First-principles data

BaSrZrTiO$_{6}$ (space group No. 216), +4.5% strain along the [001] axis, no transverse cell relaxation; PBEsol; conduction-band effective mass 0.62 mₑ
V$_{5}$Ge$_{3}$ (space group No. 193); r2SCAN (remark: doubtful); magnetic moment 0.3 μB/atom
Ta$_{2}$MoSi$_{2}$ (space group No. 127); r2SCAN; formation enthalpy -0.5 eV atom⁻¹
ZnSnS (space group P3m1); LDA; volume per atom 19 Å^3/atom
C$_{2}$CuN$_{2}$Se$_{2}$ (space group No. 12), pressurized to 1 GPa; r2SCAN+D4 (remark: doubtful); density of states within about 0.2 eV of the Fermi energy 0.265 states/eV per atom; maximum local spin moment 0.187 μB
ordered Mg$_{0.25}$Hg$_{0.75}$S (space group No. 160); LDA; formation enthalpy -0.6 eV atom⁻¹
CaF2-type nickel disilicide; WC (remark: without LO-TO splitting); highest Γ-point phonon frequency 334 cm^-1
ScTl$_{3}$C$_{3}$ (space group No. 194); PET-OMat-S (machine-learned potential); formation enthalpy 1.0 eV atom⁻¹
Mg3In2P4 (space group C2/c), at 6 GPa; vdW-DF3-opt1; hole effective mass m$_{h}$* harmonically averaged over directions 0.481 mₑ
Cu2ZrTe3 (space group P21/m); SevenNet-l3i5 (machine-learned potential) (remark: doubtful: it includes the strain energy of another functional's geometry); formation enthalpy -0.5 eV atom⁻¹
Y$_{2}$LuZn$_{6}$Al$_{6}$ (space group No. 69); PBEsol; incompressibility 90 GPa
Zn4O3S (space group I-42m); MACE-MPA-0 (machine-learned potential); formation enthalpy -1.3 eV atom⁻¹
Mn$_{3}$Fe$_{3}$Co$_{2}$Pt$_{2}$ (space group No. 99); PBEsol; magnetic moment 1.9 μB/atom
Fe2PtNiN (space group P4/mmm, tetragonal), external pressure of 10 GPa; M06-SX; maximum local spin moment 3.296 μB
calcium dicarbide-III (space group No. 12); HSE06 (remark: doubtful); hole effective mass m$_{h}$* harmonically averaged over directions 2.568 mₑ
Ba2LaRuO6 (space group R-3, rhombohedral), uniaxial strain ∥ [0001]: +1%; HSE06; average strain perpendicular to the loading direction -0.336 %
NiCo$_{3}$Al$_{4}$ (space group No. 123); r2SCAN; elastic constant C$_{33}$ 214.6 GPa; elastic constant C$_{44}$ 158.1 GPa; Poisson's ratio (Hill) 0.294; longitudinal wave velocity of the polycrystalline aggregate 7.102 km/s; aggregate shear-wave velocity V$_{S}$ 3.837 km/s; Debye temperature Θ$_{D}$ from the average sound velocity 567.2 K
Ba$_{4}$Hg$_{2}$AsP$_{3}$ (space group No. 1), ordered Cm structure with 31% unlike-atom pairs; HSE06; volume per atom 31 Å^3/atom
Ag$_{2}$Al$_{2}$STe$_{3}$ (space group No. 1), ordered P1 structure with 50% unlike-atom pairs; PBEsol; volume per atom 27 Å^3/atom
C5H3I2N (space group Fmm2), at 1 GPa; HSE06+D3; calculated direct band gap 4.386 eV; hole effective mass m$_{h}$* harmonically averaged over directions 0.911 mₑ
CoNi$_{4}$Cu$_{3}$ (space group No. 10); HSE06; density of states within about 0.2 eV of the Fermi energy 0.267 states/eV per atom; electron spin polarization in an energy window around E$_{F}$ -17.18 %; maximum local spin moment 2.213 μB
AgCuHgPbS$_{4}$ (space group No. 82); PET-OMAD-S (machine-learned potential); lowest ω$_{opt}$(Γ) (< 0 if imaginary) 35.96 cm^-1
CdTi$_{2}$C (space group No. 166); PET-OMat-S (machine-learned potential); incompressibility 113 GPa
LaCoIn5 (space group P4/mmm), +0.75% shear strain between [100] and [001]; PET-OMat-S (machine-learned potential); energy relative to the unstrained structure 0.138 meV per atom; shear stress 0.248 GPa
BiGaTeO$_{6}$ (space group No. 149); PBEsol; hole effective mass m$_{h}$* harmonically averaged over directions 0.618 mₑ; G$_{VRH}$ 64.56 GPa; Hill-averaged Young's modulus 168.6 GPa; elastic constant C$_{11}$ 263.7 GPa; elastic constant C$_{12}$ 125.5 GPa
L10 iron platinum (space group No. 123); LDA; density of states within about 0.2 eV of the Fermi energy 0.766 states/eV per atom; avg. Fermi velocity v$_{F}$ 4.354 10⁵ m/s; electron spin polarization in an energy window around E$_{F}$ -13.73 %; maximum local spin moment 2.694 μB; vs lab value: ordered moment 2.8 μB (for Fe, by neutron diffraction, on a bulk sample)
niobium gallium carbide MAX phase, [11$\bar{2}$0] axis strained uniaxially by +2.4%; HSE06; volume per atom 14 Å^3/atom
C6H3F3 (space group C2/c), at 4.5 GPa; r2SCAN+D3(BJ) (remark: without LO-TO splitting); highest Γ-point phonon frequency 3301 cm^-1
CsSnS3 (space group P-1); HSE06 (remark: doubtful: it includes the strain energy of another functional's geometry); formation enthalpy -0.8 eV atom⁻¹
OsO$_{2}$F$_{4}$ (space group No. 169), +1% isotropic strain within the (0001) plane; HSE06+D3(BJ); calculated direct band gap 3.862 eV
NbCo$_{6}$Mo (space group No. 123); SevenNet-l3i5 (machine-learned potential); incompressibility 211 GPa
Mn2Fe5Zn (space group I4/mmm); optB88-vdW (remark: doubtful); magnetic moment 0.8 μB/atom